At the HSE level, cubic hafnium(IV) oxide shows a theoretical energy gap of 5.5 eV. When HfO2 (monoclinic, P21/c) is measured, the band gap is 5.8 eV.
According to GGA-PBE, SnSiGe2 [Cm] (+1% uniaxial strain along [100]) has a strain energy Es of 0.855 meV/atom and a tension-positive uniaxial stress of 1.047 GPa.
According to GGA-PBEsol, tetragonal LaCaBi [No. 139] has a near-Fermi-level density of states (DOS, window half-width ≈ 0.2 eV) of 0.871 states/eV per atom.
According to GGA-PBEsol, gamma-nickel has a volume per atom of 10 Å^3/atom. In experiments on Ni (Fm-3m), the volume is 10.94 Å³/atom (293 K, diffraction).
According to PW91, a freestanding sheet of GeBiSbTe4 has a theoretical energy gap of 0.3 eV.
At the DFT-LDA level, orthorhombic Fe2Pt3PdNi2 [No. 25] (remark: doubtful: it includes the strain energy of another functional's geometry) shows an E_form of -0.1 eV atom⁻¹.
According to r²SCAN, LiZnBiS4 [I-4] (at 0.5 GPa) has an a-axis length of 5.632 angstrom, a cell parameter along the c axis of 10.49 angstrom, a mass density of 4.086 g/cm3 and a nearest-neighbor distance averaged over all atoms of 2.358 angstrom.
According to vdW-DF-cx, cubic CsLiMoS4 [No. 216] has a hole conductivity effective mass (directional harmonic mean) of 1.264 m_0.
According to PET-MAD-S 1.6+D3(BJ) (machine-learned potential), In2SeS [P-6m2] has an E_form of -0.7 eV atom⁻¹.
At the optB88-vdW+U level, monoclinic Ta3VO10 [No. 6] (at 5 GPa) shows a hole conductivity effective mass (directional harmonic mean) of 2.610 m_0.
At the DFT-LDA level, trigonal InGaPAs [No. 156] (+2.4% biaxial strain in the (0001) plane) shows a strain energy Es of 12.12 meV/atom and a mean in-plane stress σ∥ (positive = tensile) of 3.323 GPa.
At the PBE+D3(BJ) level, 3R-moly disulfide (at 0.5 GPa) shows an a-axis length of 3.148 angstrom, a cell parameter along the c axis of 17.83 angstrom, a mass density of 5.212 g/cm3, a nearest-neighbor distance averaged over all atoms of 2.397 angstrom, a minimum first-shell distance around Mo of 2.397 angstrom and a longest Mo bond length in the first coordination shell of 2.398 angstrom. Experimentally, MoS2 (3R, R3m) at ambient pressure has a density of 5.0098 g/cm³ (single crystal). Experimentally, MoS2 (rhombohedral, R3m) at ambient pressure has a = 3.16, c = 18.45 Å.
According to SevenNet-0 (machine-learned potential), cubic Hf4Ni7Ge6 [No. 229] has a volume per atom of 14 Å^3/atom.
At the r²SCAN level, orthorhombic chromium orthoniobate [No. 65] (remark: doubtful: it includes the strain energy of another functional's geometry) shows an E_form of -2.7 eV atom⁻¹.
At the PBE0 level, trigonal La3ScO6 [No. 156] (on the lattice of La3GdO6) shows a theoretical Eg^dir of 5.874 eV.
According to GGA-PBEsol, tetragonal Zr3CN2 [No. 139] has a volume per atom of 12 Å^3/atom.
According to optB86b-vdW, trigonal TiSn2S3Se3 [No. 156] has a theoretical Eg^dir of 0.318 eV.
At the GGA-PBEsol level, layered perovskite Li2La2Ti3O10 (at 12 GPa) shows a (V − V0)/V0 of -9.271 %.
According to WC, rhombohedral Pb3LaTa3O12 [No. 160] has an electron effective mass of 0.69 m_0.
At the PET-OMat-S (machine-learned potential) level, orthorhombic TaNbCrC3 [No. 44] shows a Hill-averaged shear modulus GH of 147.8 GPa, an E_VRH of 374.4 GPa, a Poisson's ratio (Hill) of 0.267, a longitudinal acoustic velocity (polycrystalline average) of 7.035 km s⁻¹, a polycrystalline transverse sound velocity of 3.968 km s⁻¹ and a Debye temperature derived from elastic moduli of 596.9 K.
According to LAK, BaCoAgIn2 [I4mm] has a near-Fermi-level density of states (DOS, window half-width ≈ 0.2 eV) of 0.565 states/eV per atom and a spin polarization near the Fermi level of -2.77 %.
According to GGA-PBEsol, SrZrCO [P3m1] has an E_form of -1.4 eV atom⁻¹.
At the RPBE level, tetragonal CsScF4 [No. 119] (remark: doubtful: it relaxed to a cell whose proportions differ from the given one's by over 8%) shows a hole conductivity effective mass (directional harmonic mean) of 6.465 m_0.
According to GGA-PBE, chalcopyrite CuGaSe2 [I-42d] has an a-axis length of 5.672 angstrom, a cell parameter along the c axis of 11.26 angstrom, a mass density of 5.339 g/cm3 and a nearest-neighbor distance averaged over all atoms of 2.440 angstrom. As measured, CuGaSe2 (I-42d) has a = 5.618 Å and a density of 5.56 g/cm³ (chalcopyrite).
According to GGA-PBE, Sc3Ga2N5 [I4/mmm] has a mass density of 5.260 g/cm3, a nearest-neighbor distance averaged over all atoms of 2.110 angstrom, an a-axis length of 3.168 angstrom, a cell parameter along the c axis of 21.66 angstrom and an average Ga-site bond length (6 nearest neighbors) of 2.184 angstrom.
At the GGA-PBE level, cubic NbNiSi [No. 216] shows an elastic constant C44 of 74.63 GPa, a Poisson's ratio (Hill) of 0.325, a longitudinal acoustic velocity (polycrystalline average) of 6.420 km s⁻¹, a polycrystalline transverse sound velocity of 3.272 km s⁻¹ and a Debye temperature derived from elastic moduli of 440.9 K.
According to HSE06@PBE, CuAu-ordered InGaP2 [P-4m2] (+3% biaxial strain in the (001) plane, other dimensions held) has a theoretical Eg^dir of 1.095 eV. Experimentally, unstrained Ga0.5In0.5P (alloy, F-43m) has a band gap of 1.9 eV (298 K, direct, random alloy (disordered Ga/In)).
According to GGA-PBEsol, IrRhAl2 [P4/mmm] (remark: without LO-TO splitting) has a maximum zone-center phonon frequency (no LO-TO splitting) of 427 cm-1.
At the AM05 level, orthorhombic CuMnCl4 [No. 65] (remark: doubtful: it relaxed to a cell whose proportions differ from the given one's by over 8%) shows a volume per atom of 23 Å^3/atom.
According to GGA-PBE, monoclinic Tl2Y2S3O [No. 6] has a volume per atom of 25 Å^3/atom.
According to LAK, In2O3 [R-3] (remark: doubtful: it includes the strain energy of another functional's geometry) has an E_form of -1.9 eV atom⁻¹. Experimentally, In2O3 (Ia-3) has a formation enthalpy of -925.8 kJ/mol (298 K, Kubaschewski thermochemical tables).
According to HSE06@PBE, cubic Cs4CaPb3Br12 [No. 229] has a theoretical Eg^dir of 3.030 eV.